Simulation summary

(100) beta-NaFeO2-type ZnGeN2 surface, 8.2 Å slab by rSCAN -> electron affinity 4.29 eV
monoclinic In3Sb3SeTe4S4 (Cm, monoclinic) by PBE+D3 -> energy of mixing from In3Sb3SeTe8 and In3Sb3SeS8 in the Cm structure 15.18 meV/atom
rock-salt SnSe (Fm-3m, cubic), Sb incorporated on the Sn sublattice, substitution level 1/16 by DFT-PBEsol -> substitution energy 0.78 eV
fcc Al by DFT-PBEsol -> volume 16.2 Å³/atom; vs expt.: volume 16.60 Å³/atom (diffraction)
Li2Ga2Se3S (Cm) by DFT-r2SCAN (remark: doubtful: it includes the strain energy of another functional's geometry) -> energy of formation -0.94 eV/atom
(11-20) rhombohedral ordered GaAs0.8Sb0.2 surface (R3m, rhombohedral), 4.1 Å slab by MACE-MPA-0 (machine-learned potential) -> surface energy 0.47 J/m2
SnPtSe4 (P2/m), sheet, 1 layer by rVV10 -> calculated band gap 0.77 eV
NiAs-type PtSb, neutral H interstitial, 32-site supercell, μ_Sb at the Sb-rich limit by PET-MAD-S 1.6 (machine-learned potential) -> defect formation energy 1.08 eV